{"formula": "ZnSO4 (zinc(II) sulfate)", "sg": "P-1, triclinic", "xc": "r²SCAN", "ε_∞ (r2SCAN)": 1.87}
{"formula": "TiO(SO4)", "sg": "P4/nmm", "case": "no spin", "measured": "TiO(SO4) (phase not stated): formation enthalpy = -1637 kJ/mol (298 K)", "xc": "r²SCAN+U", "ΔE_f [eV per atom]": -2.24}
{"formula": "BrCl (bromine(I) chloride)", "sg": "Cmcm, orthorhombic", "xc": "r²SCAN+rVV10", "theoretical density [g/cc]": 3.41, "E_coh per atom [eV per atom]": 1.53}
{"formula": "Cs4CoO2Te", "sg": "Imm2, orthorhombic", "xc": "r²SCAN", "net spin moment [μB per atom]": 0.00}
{"formula": "ThOS (thorium oxide sulfide)", "sg": "P4/nmm, tetragonal", "measured": "volume = 17.62 Å³/atom (100 K, diffraction)", "xc": "HSE", "average volume per atom [Å³/atom]": 17.6}
{"formula": "MnMo2O7", "sg": "R-3m, rhombohedral", "xc": "r²SCAN+U", "ΔE_f [eV per atom]": -1.96}
{"formula": "Cs4CoO4", "sg": "P-421c", "xc": "GGA-PBE", "net spin moment [μB per atom]": 0.00}
{"formula": "CuMo6Se8", "sg": "R-3", "xc": "r²SCAN", "average volume per atom [Å³/atom]": 20.6}